Computed values

* rhombohedral ScAl2CNO (#166): MACE-MPA-0 (machine-learned potential) elastic tensor component C44 113.7 GPa, ν (Hill average) 0.236, isotropic aggregate VP 9.942 km s⁻¹, aggregate shear-wave velocity VS 5.845 km s⁻¹, Debye temperature from elastic wave velocities 860.3 K
* PbHgS2 (P4/mmm): PET-MAD-S 1.6 (machine-learned potential) elastic tensor component C44 18.79 GPa, ν (Hill average) 0.324, isotropic aggregate VP 3.405 km s⁻¹, aggregate shear-wave velocity VS 1.739 km s⁻¹, Debye temperature from elastic wave velocities 200.9 K
* Ca3Al3Ge2NbO14 (P321): MACE-MPA-0 (machine-learned potential) elastic tensor component C44 39.11 GPa, ν (Hill average) 0.327, isotropic aggregate VP 6.310 km s⁻¹, aggregate shear-wave velocity VS 3.203 km s⁻¹, Debye temperature from elastic wave velocities 457.6 K
* D022 TiAl3: EAM (force field) (remark: doubtful: it relaxed to a cell whose proportions differ from the given one's by over 8%) elastic tensor component C44 24.45 GPa, ν (Hill average) 0.316, isotropic aggregate VP 4.922 km s⁻¹, aggregate shear-wave velocity VS 2.552 km s⁻¹, Debye temperature from elastic wave velocities 330.3 K; vs measured: C44 = 92 GPa (tetragonal, single crystal), Poisson's ratio = 0.16 (single crystal), Debye temperature = 681 K (single crystal, 295 K, from elastic constants, ultrasonic velocities)
* Mg4Au3Sb (I4/mmm): PET-MAD-S 1.6 (machine-learned potential) (remark: doubtful: it relaxed to a cell whose proportions differ from the given one's by over 8%) elastic tensor component C44 25.70 GPa, ν (Hill average) 0.405, isotropic aggregate VP 3.084 km s⁻¹, aggregate shear-wave velocity VS 1.230 km s⁻¹, Debye temperature from elastic wave velocities 155.4 K
* hexagonal MoGe2 (#180): r2SCAN elastic tensor component C44 112.7 GPa, ν (Hill average) 0.230, isotropic aggregate VP 6.109 km s⁻¹, aggregate shear-wave velocity VS 3.619 km s⁻¹, Debye temperature from elastic wave velocities 483.5 K
* tetragonal CaCdGa3 (#119): PET-MAD-S 1.6 (machine-learned potential) elastic tensor component C44 26.55 GPa, ν (Hill average) 0.279, isotropic aggregate VP 4.024 km s⁻¹, aggregate shear-wave velocity VS 2.228 km s⁻¹, Debye temperature from elastic wave velocities 268.4 K
* trigonal TiCo2NiSi5 (#156): MACE-MPA-0 (machine-learned potential) elastic tensor component C44 44.25 GPa, ν (Hill average) 0.354, isotropic aggregate VP 6.912 km s⁻¹, aggregate shear-wave velocity VS 3.286 km s⁻¹, Debye temperature from elastic wave velocities 460.4 K
* cubic NbRu2Zn (#225): r2SCAN elastic tensor component C44 113.3 GPa, ν (Hill average) 0.328, isotropic aggregate VP 5.889 km s⁻¹, aggregate shear-wave velocity VS 2.978 km s⁻¹, Debye temperature from elastic wave velocities 407.6 K
* cubic Na3P (#221): HSE06 elastic tensor component C44 2.66 GPa, ν (Hill average) 0.293, isotropic aggregate VP 4.855 km s⁻¹, aggregate shear-wave velocity VS 2.629 km s⁻¹, Debye temperature from elastic wave velocities 253.1 K
* rhombohedral HgS (#160), on the lattice of CdS: PET-OMat-S (machine-learned potential) elastic tensor component C44 14.78 GPa, ν (Hill average) 0.367, isotropic aggregate VP 3.292 km s⁻¹, aggregate shear-wave velocity VS 1.509 km s⁻¹, Debye temperature from elastic wave velocities 170.5 K; vs measured: unstrained HgS (cinnabar, P3121): longitudinal speed of sound = 2.4 km/s, transverse speed of sound = 1.27 km/s; unstrained HgS (phase not stated): Debye temperature = 152 K (calorimetric, extrapolated to 0 K)
* tetragonal SrY2Cl8 (#123): SevenNet-l3i5 (machine-learned potential) elastic tensor component C44 8.39 GPa, ν (Hill average) 0.309, isotropic aggregate VP 4.351 km s⁻¹, aggregate shear-wave velocity VS 2.289 km s⁻¹, Debye temperature from elastic wave velocities 251.8 K
* SrCoNi4 (P-6m2): PET-OMat-S (machine-learned potential) elastic tensor component C44 56.05 GPa, ν (Hill average) 0.312, isotropic aggregate VP 4.833 km s⁻¹, aggregate shear-wave velocity VS 2.528 km s⁻¹, Debye temperature from elastic wave velocities 345.3 K
* hexagonal Mg2Al2O5 (#194): MACE-MPA-0 (machine-learned potential) elastic tensor component C44 63.16 GPa, ν (Hill average) 0.353, isotropic aggregate VP 8.657 km s⁻¹, aggregate shear-wave velocity VS 4.126 km s⁻¹, Debye temperature from elastic wave velocities 630.6 K
* hexagonal CaMgGe (#189): PBEsol elastic tensor component C44 47.51 GPa, ν (Hill average) 0.164, isotropic aggregate VP 5.696 km s⁻¹, aggregate shear-wave velocity VS 3.612 km s⁻¹, Debye temperature from elastic wave velocities 418.4 K
* trigonal Mg3STe2 (#156): PET-OMAD-S (machine-learned potential) elastic tensor component C44 10.12 GPa, ν (Hill average) 0.365, isotropic aggregate VP 4.003 km s⁻¹, aggregate shear-wave velocity VS 1.847 km s⁻¹, Debye temperature from elastic wave velocities 200.7 K
* NaAuSe (P63/mmc): PET-MAD-S 1.6 (machine-learned potential) elastic tensor component C44 7.30 GPa, ν (Hill average) 0.366, isotropic aggregate VP 2.816 km s⁻¹, aggregate shear-wave velocity VS 1.295 km s⁻¹, Debye temperature from elastic wave velocities 152.7 K
* tetragonal Rb2MgCl2Br2 (#139): SevenNet-l3i5 (machine-learned potential) elastic tensor component C44 2.66 GPa, ν (Hill average) 0.333, isotropic aggregate VP 2.870 km s⁻¹, aggregate shear-wave velocity VS 1.438 km s⁻¹, Debye temperature from elastic wave velocities 151.2 K
* GaAl4N5 (I4/m): PET-MAD-S 1.6 (machine-learned potential) elastic tensor component C44 275.2 GPa, ν (Hill average) 0.198, isotropic aggregate VP 10.23 km s⁻¹, aggregate shear-wave velocity VS 6.277 km s⁻¹, Debye temperature from elastic wave velocities 1012 K
* rhombohedral Ti5V2 (#166): PET-OMat-S (machine-learned potential) elastic tensor component C44 36.38 GPa, ν (Hill average) 0.395, isotropic aggregate VP 5.361 km s⁻¹, aggregate shear-wave velocity VS 2.234 km s⁻¹, Debye temperature from elastic wave velocities 297.1 K
* hexagonal Mn6GaGe (#187): MACE-MPA-0 (machine-learned potential) elastic tensor component C44 47.84 GPa, ν (Hill average) 0.226, isotropic aggregate VP 4.603 km s⁻¹, aggregate shear-wave velocity VS 2.738 km s⁻¹, Debye temperature from elastic wave velocities 392.5 K
* hexagonal MnSiN2 (#194): SevenNet-l3i5 (machine-learned potential) (remark: not the ground state; doubtful: it relaxed to a cell whose proportions differ from the given one's by over 8%) elastic tensor component C44 44.93 GPa, ν (Hill average) 0.335, isotropic aggregate VP 7.400 km s⁻¹, aggregate shear-wave velocity VS 3.686 km s⁻¹, Debye temperature from elastic wave velocities 551.6 K
* Zr5W3 (P4/mmm): SevenNet-l3i5 (machine-learned potential) (remark: doubtful: it relaxed to a cell whose proportions differ from the given one's by over 8%) elastic tensor component C44 40.83 GPa, ν (Hill average) 0.411, isotropic aggregate VP 3.801 km s⁻¹, aggregate shear-wave velocity VS 1.479 km s⁻¹, Debye temperature from elastic wave velocities 182.9 K
* Co3Al2 (P4/mmm): MACE-MPA-0 (machine-learned potential) elastic tensor component C44 141.0 GPa, ν (Hill average) 0.271, isotropic aggregate VP 6.995 km s⁻¹, aggregate shear-wave velocity VS 3.921 km s⁻¹, Debye temperature from elastic wave velocities 575.7 K